Simulation summary

Calculations on vacancy-ordered double perovskite Br6Cs2Te with HSE06@PBE yield a calculated direct band gap of 2.945 eV.
With revPBE0, we obtain for β-HgS (shear strain of +1.2% between the [110] and [001] directions) a calculated direct band gap of 1.129 eV. Experimentally, HgS (F-43m) has an optical gap of 0.54 eV (film, absorption edge from transmission and reflection).
With HISS, we obtain for Al3NO3 (R-3m) a calculated direct band gap of 6.939 eV.
With GW (G0W0@HSE06), we obtain for F4H2Hg (C2/m) (external pressure of 6 GPa) a calculated direct band gap of 6.396 eV.